Computed values

According to DFT (LDA), a nanosheet of BiSb$_3$Te$_6$ in Cm (layer count 1) has a cleavage energy of 0.46 J/m2.

According to DFT-PBE, the (1 0 0) facet of ordered Zr$_{0.5}$Ti$_{0.5}$Si in Pmn2$_1$ (7.5 Å slab) has a density of states within about 0.2 eV of the Fermi level of 0.582 states/eV per atom.

According to DFT (LDA), Ag substituting for Au in AuSb2 in Pa-3 (1 in 8) has a substitution energy of 0.53 eV.

At the SevenNet-0 (machine-learned potential) level, PdAu2 in I4/mmm shows a volume of 17.2 Å³/atom.

According to MEAM (force field), the (0 0 1) facet of MoPt$_2$ in Immm (12.5 Å slab) has a surface energy of 2.66 J/m2.

According to PET-OMat-S (machine-learned potential), Ta2S5 in C2/m (remark: doubtful: it includes the strain energy of another functional's geometry) has a formation energy of -0.80 eV/atom.

According to PBE+D3(BJ), a nanosheet of BiSbSTe$_2$ in R3m (3-layer) (remark: doubtful) has an electron affinity of 4.33 eV.

According to DFT-PBEsol, a nanosheet of BiSb$_3$SeTe$_5$ has a lattice constant a of 4.221 Å, a lattice constant b of 7.312 Å and a height between the outermost atoms of 7.365 Å.

At the DFT-PBE level, a Ge$_{\mathrm{Sb}}$ center in Al$_4$P$_2$AsSb in R3m (site fraction 1/4) (remark: doubtful: the moment doesn't fit the electron count, so bands are partly filled on this k-mesh) shows a net spin moment of the cell of 0.560 μB and a largest spin moment on one atom of 0.082 μB.

At the RPBE level, the (1 0 0) facet of Si$_3$GeSn$_2$ in Imm2 (H-passivated thin film, t = 4.2 Å) shows an ionization energy of 4.78 eV.

At the DFT (r2SCAN) level, the (11-20) facet of Sc$_2$CS in P3m1 (5.7 Å slab) shows an ionization energy of 3.57 eV.

According to MACE-MPA-0 (machine-learned potential), Zn$_2$SiO$_4$ in Pbam has a shear modulus (Hill average) of 60.28 GPa, a Young's modulus (Hill average) of 162.1 GPa, a Poisson's ratio (Hill average) of 0.345, a longitudinal speed of sound in a polycrystal of 6.771 km/s, a transverse speed of sound in a polycrystal of 3.297 km/s and an elastic Debye temperature of 520.1 K. As measured, Zn2SiO4 (willemite, R-3) has a Debye temperature of 815 K (298 K, calorimetric, effective value from room-temperature heat capacity).

According to DFT-PBEsol, the (1 0 0) facet of ordered In$_{0.5}$Al$_{0.5}$N in Pna2$_1$ (14.3 Å slab) has an ionization energy of 5.36 eV.

According to hybrid DFT (HSE06), SiC in R3m has a calculated smallest direct gap of 2.908 eV. As measured, SiC (3C, F-43m) has a smallest direct gap of 5.8 eV (X5v-X1c critical point transition, assigned with band calculation, reflectivity).

At the DFT-PBE level, a Pb$_{\mathrm{In}}$ center (site 1 of 4) in In in I-43m (site fraction 1/29) shows a substitution energy of -0.03 eV.

According to SevenNet-0+D3(BJ) (machine-learned potential), a nanosheet of ZrSnS$_4$ in P2/m (layer count 1) has a cleavage energy of 0.35 J/m2.

According to DFT-PBE, the (010) surface of M'-YTaO4 in P2/c (16.6 Å film) has a calculated band gap of 4.07 eV. When YTaO4 (P2/c) is measured, the optical gap is 5.1 eV (at an unstated temperature, from absorption and luminescence, on a powder).

At the DFT-PBEsol level, the (0 1 0) facet of TiNbSi$_4$ in Amm2 (7.0 Å slab) shows a work function of 4.61 eV.

At the r2SCAN+D3(BJ) level, a neutral Te-on-Se antisite (site 4 of 6) in HfTaSe3Te in Pm (24-atom cell) shows a density of states within about 0.4 eV of the Fermi level of 0.401 states/eV per atom.

At the DFT-PBE level, an O$_{\mathrm{F}}$ center in alpha-quartz BeF$_2$ (site fraction 1/18) shows a net spin moment of the cell of 1 μB and a largest spin moment on one atom of 0.661 μB.

At the PBE+D3(BJ) level, the (0 0 1) facet of rutile GeO$_2$ (10.2 Å slab) (remark: doubtful: it includes the strain energy of another functional's geometry) shows a surface energy of 2.38 J/m2.

At the DFT (r2SCAN) level, Ga$_4$AlAs$_4$Sb in Cm shows a mean electron effective mass of 0.06 m_e.

According to MACE-MPA-0 (machine-learned potential), the (1 0 0) facet of ordered TiSi$_{0.5}$Ge$_{0.5}$ in Pmn2$_1$ (7.3 Å slab) has a surface energy of 1.72 J/m2.

At the DFT-PBEsol level, a V$_{\mathrm{Ta}}^{0}$ center (site 1 of 2) in LuScTa$_2$O$_8$ in P2 (24-atom supercell, referenced to the pure elements) shows a formation energy of 18.99 eV.